monoclinic La2NiSnO6 (space group P2_1/c), (001) in-plane biaxial strain of +1.5% by GGA-PBE -> volume 13.5 Å³ per atom
hexagonal TaSTe (space group P-6m2) by PBE+D3(BJ) -> volume 21.4 Å³ per atom
tetragonal Sr2MgWO6 (strontium magnesium tungstate) (space group I4/m), (001) in-plane biaxial strain of +2% by GGA-PBE -> volume 13.0 Å³ per atom
rhombohedral La2NP (space group R-3m), (0001) in-plane biaxial strain of -3% by vdW-DF2 -> volume 23.5 Å³ per atom
trigonal FeNiO2 (space group P3m1), (0001) in-plane biaxial strain of -3.6% by GGA-PBE -> volume 9.4 Å³ per atom
rhombohedral PbLa2ZrO6 (space group R32) by GGA-PBEsol -> volume 17.0 Å³ per atom
monoclinic Co2Pt3Ni (space group C2/m), (001) in-plane biaxial strain of -0.5% by GGA-PBEsol -> volume 13.0 Å³ per atom
Ir5B4 (space group P63/mmc) by PET-OMat-S (machine-learned potential) -> volume 11.3 Å³ per atom
cubic NaI (sodium iodide) (space group Fm-3m) by PET-OMAD-S+D3(BJ) (machine-learned potential) -> volume 30.5 Å³ per atom [observed: volume = 33.90 Å³/atom (diffraction)]
L10 NiPt, opposite spins on successive (001) layers by GGA-PBEsol -> volume 12.7 Å³ per atom
orthorhombic NbZrV2Si4 (space group Pmm2), under an applied pressure of 8 GPa by MACE-MPA-0 (machine-learned potential) -> volume 14.4 Å³ per atom
trigonal PbHgSe2 (space group P3m1) by GGA-PBEsol -> volume 33.2 Å³ per atom
tetragonal InHgO (space group P4/mmm) by r2SCAN meta-GGA -> volume 19.4 Å³ per atom
tetragonal Nb4FeP (space group P4/mcc) by GGA-PBE -> volume 16.0 Å³ per atom
Ga2SbBr (space group Cm) by PBE+D3(BJ) -> volume 28.4 Å³ per atom
trigonal In2Ag4Cl5Br (space group P3m1), (10-10) in-plane biaxial strain of -1% by GGA-PBE -> volume 32.2 Å³ per atom
trigonal In4AlBN6 (space group P3m1) by PET-MAD-S 1.6 (machine-learned potential) -> volume 13.1 Å³ per atom
Bi2CdS4 (space group I-42d) by GGA-PBE -> volume 27.0 Å³ per atom
monoclinic Nb3W3C5 (space group Cm) by PET-OMat-S (machine-learned potential) -> volume 11.8 Å³ per atom
trigonal Cu2InGaO4 (space group P-3m1) by MACE-MPA-0+D3(BJ) (machine-learned potential) -> volume 12.6 Å³ per atom
cubic TiGe (space group F-43m) by GGA-PBEsol -> volume 23.9 Å³ per atom
wurtzite cadmium(II) telluride (space group P6_3mc) by MACE-MPA-0 (machine-learned potential) -> volume 36.9 Å³ per atom [observed: CdTe (F-43m): volume = 34.01 Å³/atom (diffraction)]
Pb2In2Se5 (space group P-3m1) by rev-vdW-DF2 -> volume 27.2 Å³ per atom
VReSe4 (space group P-6m2) by rev-vdW-DF2 -> volume 19.8 Å³ per atom
rhombohedral BiSbSe2Te (space group R3m), (0001) in-plane biaxial strain of +2.4% by DFT-LDA -> volume 28.8 Å³ per atom
Al2PAs (space group R3m), +1.2% biaxial strain in the (0001) plane by GFN1-xTB (tight binding) -> volume 21.8 Å³ per atom
rhombohedral ReLi2Cl6 (space group R-3) by r2SCAN+rVV10 (remark: not the ground state) -> volume 21.1 Å³ per atom
LaFePtSn2 (space group I-4m2) by GGA-PBE -> volume 22.9 Å³ per atom
monoclinic ordered ZnSe0.4Te0.6 (space group Cm) by MACE-MPA-0+D3(BJ) (machine-learned potential) -> volume 26.1 Å³ per atom
fcc titanium by SevenNet-l3i5 (machine-learned potential) -> volume 17.3 Å³ per atom [observed: Ti (P63/mmc): volume = 17.66 Å³/atom (diffraction)]
rhombohedral Li2I3 (space group R-3c) by GGA-PBEsol -> volume 28.8 Å³ per atom
rhombohedral Si2C3 (space group R3m) by r2SCAN meta-GGA -> volume 9.4 Å³ per atom